Simulation summary

## CdBiS2Cl [Pnma, orthorhombic], -2% (100) biaxial strain
PET-OMat-S (machine-learned potential) results
volume: 24.4 Å³/atom
experimental value: unstrained CdBiS2Cl (Pnma): volume 23.76 Å³/atom (293 K, diffraction)

## Cd4CCl4 [I4/mmm, tetragonal]
DFT (PBEsol) results
volume: 18.8 Å³/atom

## SrCd2S3 [Cmmm, orthorhombic]
PET-MAD-S 1.6 (machine-learned potential) results
volume: 25.8 Å³/atom

## trirutile Cr2WO6
PBE+U results
volume: 11.0 Å³/atom
experimental value: volume 10.28 Å³/atom (diffraction)